{"formula": "BeZn2S2Se", "sg": "P3m1, trigonal", "case": "+3% biaxial strain in the (0001) plane", "xc": "PBEsol+U", "volume [Å³ per atom]": 19}
{"formula": "indium gallium phosphide (InGaP2)", "sg": "P3m1, trigonal", "xc": "PET-OMAD-S (machine-learned potential)", "volume [Å³ per atom]": 23}
{"formula": "Al2PSb", "sg": "P-4m2", "xc": "PET-OMAD-S (machine-learned potential)", "volume [Å³ per atom]": 24}
{"formula": "Zn3STe2", "sg": "I-4m2, tetragonal", "xc": "PBEsol+D3", "volume [Å³ per atom]": 24}
{"formula": "Na3As-type trilithium phosphide", "case": "+0.5% biaxial strain in the (11-20) plane", "xc": "PBE", "volume [Å³ per atom]": 15, "experiment": "unstrained Li3P (P63/mmc): volume = 14.63 Å³/atom (167 K, diffraction)"}
{"formula": "Nb2ZrCN2", "sg": "P3m1", "xc": "PET-OMat-S (machine-learned potential)", "volume [Å³ per atom]": 12}
{"formula": "rock-salt HfN", "sg": "Fm-3m", "xc": "PBEsol", "volume [Å³ per atom]": 11, "experiment": "volume = 11.53 Å³/atom (diffraction)"}
{"formula": "Ga4SbAs3", "sg": "P-43m, cubic", "xc": "LDA", "volume [Å³ per atom]": 24}
{"formula": "rock-salt BaS", "sg": "Fm-3m", "xc": "PET-OMat-S+D3(BJ) (machine-learned potential)", "volume [Å³ per atom]": 33, "experiment": "volume = 32.58 Å³/atom (diffraction)"}
{"formula": "rock-salt MgS", "sg": "Fm-3m", "xc": "r2SCAN+D3(BJ)", "volume [Å³ per atom]": 17, "experiment": "volume = 17.61 Å³/atom (diffraction)"}
{"formula": "cubic rhenium(VI) oxide", "case": "at 20 GPa", "xc": "revPBE", "volume [Å³ per atom]": 13, "experiment": "ReO3 (Pm-3m) at ambient pressure: volume = 13.02 Å³/atom (diffraction)"}
{"formula": "bcc vanadium metal", "xc": "PBEsol", "volume [Å³ per atom]": 13, "experiment": "volume = 13.88 Å³/atom (diffraction)"}
{"formula": "antifluorite Na2S", "sg": "Fm-3m", "case": "at 4 GPa", "xc": "PBEsol", "volume [Å³ per atom]": 21, "experiment": "Na2S (Fm-3m) at ambient pressure: volume = 23.39 Å³/atom (diffraction)"}
{"formula": "Ge2Si", "sg": "I41/amd", "case": "+2% biaxial strain in the (001) plane", "xc": "PBE", "volume [Å³ per atom]": 23}
{"formula": "B2 MgY", "sg": "Pm-3m", "case": "+2.4% uniaxial strain along [110]", "xc": "MEAM (force field)", "volume [Å³ per atom]": 27, "experiment": "unstrained MgY (Pm-3m): volume = 27.65 Å³/atom (diffraction)"}
{"formula": "cubic Laves phase LaIr2", "xc": "LDA", "volume [Å³ per atom]": 18, "experiment": "volume = 18.92 Å³/atom (diffraction)"}